DFT results

crystal & space group & case & observed & theory & volume per atom [A^3/atom] \\
\hline
Ni3Sn & I4/mmm & - & Ni3Sn (Fm-3m): volume 13.37 Å³/atom (diffraction) & TM & 12.4 \\
ordered Mg0.8Zn0.2Se & I-4m2 & - & - & PBEsol+U & 25.3 \\
Ba5SSe4 & Immm & - & - & DFT (r2SCAN) & 36.0 \\
ordered Sc0.5Ga0.5N & Pmm2 & - & - & PET-OMat-S (machine-learned potential) & 10.7 \\
CoNi3 & R-3m & (0001) in-plane biaxial strain of +0.8% & - & MACE-MPA-0 (machine-learned potential) & 11.1 \\
monoclinic barium bismuthate & C2/m & (001) in-plane biaxial strain of -2% & unstrained BaBiO3 (C2/m): volume 16.42 Å³/atom (diffraction) & DFT (r2SCAN) & 16.2 \\
CoPdGe4 & R-3m & - & - & hybrid DFT (HSE06) & 16.1 \\
As2O2Se & I4/mmm & - & - & DFT (LDA) & 13.6 \\
half-Heusler HfRhBi & - & - & - & DFT (PBEsol) & 21.3 \\
Cd5PbSe4Te2 & P3m1 & - & - & r2SCAN+rVV10 & 32.0 \\
ZrTiCu & I4mm & - & - & DFT (LDA) & 16.3 \\
Pt5Tl & Cmmm & - & - & PET-OMat-S (machine-learned potential) & 16.6 \\
Mg2Cd2HgTe5 & Imm2 & (100) in-plane biaxial strain of +1.6% & - & DFT (r2SCAN) & 35.3 \\
B2AsSb & R3m & (0001) in-plane biaxial strain of +0.8% & - & WC & 16.3 \\
AuGeTe4 & C2/m & - & - & DFT (PBEsol) & 25.9 \\
Ag3SeO4F & P-43m & - & - & HISS & 15.0 \\